We ran revTPSS on TiNiGe in No. 189 (+0.8% equibiaxial strain in (10-10)) and found that its DOS near EF (about ±0.2 eV) is 0.665 states/eV per atom. We ran GGA-PBEsol on LaMnSbO6 in No. 149 (-2% equibiaxial strain in (0001)) and found that its volume is 13 A^3/atom. We ran HSE on Rb4CsH5 in R-3m and found that its theoretical bandgap energy is 3.7 eV. We ran TM on NbMnRuGa in No. 216 (-4.5% equibiaxial strain in (001)) and found that its net magnetization is 0.2 Bohr magnetons per atom. When SrPdSn3 in No. 107 is calculated with OFR2, the volume is 26 A^3/atom. In the lab, SrPdSn3 (I4mm) shows a volume of 25.77 Å³/atom (diffraction). When an isolated sheet of Sb2S3 (antimony(III) sulfide) (-0.8% uniaxial strain along the shortest lattice vector) is calculated with LDA, the CBM depth below vacuum is 4.3 eV. When HgGaBr4 in P-1 is calculated with r²SCAN+D3(BJ), the E_f is -1.0 eV atom⁻¹. We ran WC on BaAg2SiS3Se in No. 36 (remark: doubtful: it includes the strain energy of another functional's geometry) and found that its relative energy E_rel (reference: Cm ordering) is -0.606 meV/atom. When HfW2O8 (hafnium tungstate) in No. 164 is calculated with r²SCAN+D3(BJ), the volume is 16 A^3/atom. When Tl2SeCl4Br2 in No. 139 (-1.5% equibiaxial strain in (001)) is calculated with DSH, the theoretical Eg (direct) is 3.881 eV. We ran HSE on IrIn4 in No. 229 and found that its E_f is -0.1 eV atom⁻¹. We ran r²SCAN on Ti4CN3 in No. 65 and found that its volume is 10 A^3/atom. When SrCoHgGa2 in P4/mmm is calculated with optB88-vdW+SOC, the theoretical bandgap energy is 0.0 eV. We ran PET-OMat-S (machine-learned potential) on Hf3Zr3CoSb2 in P-62m and found that its stiffness matrix element C44 is 72.70 GPa, its Poisson's ratio (Voigt–Reuss–Hill average) is 0.281, its longitudinal sound speed in the polycrystalline material is 4.459 km/s, its shear sound speed (polycrystalline) is 2.459 km/s and its elastic-constant Debye temperature TD is 295.5 K. We ran vdW-DF3-opt1 on Li3AuI4 in No. 38 and found that its theoretical Eg (direct) is 1.545 eV. We ran PET-MAD-S 1.6 (machine-learned potential) on NaSnBi in No. 186 and found that its isotropic shear modulus μ (Hill approximation) is 11.85 GPa, its Hill-averaged Young's modulus is 30.43 GPa, its stiffness matrix element C11 is 47.38 GPa, its stiffness matrix element C12 is 15.98 GPa, its stiffness matrix element C13 is 17.71 GPa and its stiffness matrix element C33 is 24.56 GPa.